Cs2SnGeBr6 (space group Cm) by r2SCAN+rVV10 -> volume 36.8 Å³/atom
ReWTe2 (space group Pm) by r2SCAN+rVV10 -> volume 27.0 Å³/atom
PtMgGe (space group Pnma) by DFT (PBEsol) -> volume 18.4 Å³/atom
L12 Al3Zr by DFT (PBEsol) -> volume 16.9 Å³/atom [expt.: Al3Zr (I4/mmm): volume 17.26 Å³/atom (diffraction)]
GaSr2GeN (space group P2_1/m) by r2SCAN+rVV10 -> volume 23.0 Å³/atom
AlPO4 (space group Cmcm) by HSE06 hybrid DFT -> volume 9.7 Å³/atom [expt.: AlPO4 (P3221): volume 12.88 Å³/atom (298 K, diffraction)]
CuYSi (space group P6_3/mmc) by r2SCAN meta-GGA -> volume 18.6 Å³/atom [expt.: volume 18.49 Å³/atom (diffraction)]
AlSbO3 (space group R3m) by r2SCAN+rVV10 -> volume 11.3 Å³/atom
BaCl2 (space group P4/nmm) by r2SCAN meta-GGA -> volume 30.4 Å³/atom [expt.: BaCl2 (Fm-3m): volume 32.95 Å³/atom (diffraction)]
Ga2PdCa (space group Cmcm) by r2SCAN meta-GGA -> volume 18.9 Å³/atom
HgKCs2H4F (space group I4/mcm) by r2SCAN meta-GGA -> volume 22.3 Å³/atom
ScGe2F7 (space group C2) by r2SCAN+D4 -> volume 15.0 Å³/atom
Mg3AlN3 (space group R3m) by r2SCAN meta-GGA -> volume 11.8 Å³/atom
GaHgBSe4 (space group Pc) by r2SCAN+rVV10 -> volume 23.1 Å³/atom
PtPdSBr2 (space group Cm) by r2SCAN+rVV10 -> volume 22.8 Å³/atom
Sn3SbP4 (space group Pm-3m) by r2SCAN meta-GGA -> volume 21.5 Å³/atom
LaSb2 (space group Cmcm) by r2SCAN meta-GGA -> volume 30.1 Å³/atom
Sn2BaO5 (space group Cmmm) by HSE06 hybrid DFT -> volume 13.6 Å³/atom
Ir3Fe (space group P4/mmm) by r2SCAN meta-GGA -> volume 13.7 Å³/atom
alpha-MnS by HSE06+D3 -> volume 16.7 Å³/atom [expt.: volume 17.82 Å³/atom (diffraction)]
NbOI2 (space group C2) by r2SCAN+rVV10 -> volume 27.1 Å³/atom
SrB2S4 (space group Cc) by r2SCAN meta-GGA -> volume 22.1 Å³/atom [expt.: SrB2S4 (R-3): volume 21.93 Å³/atom (diffraction)]
CuSr2O3 (space group Immm) by r2SCAN meta-GGA -> volume 14.4 Å³/atom [expt.: volume 14.54 Å³/atom (diffraction)]
cubic spinel Zn2GeO4 by HSE06 hybrid DFT -> volume 10.4 Å³/atom [expt.: Zn2GeO4 (R-3): volume 13.41 Å³/atom (diffraction)]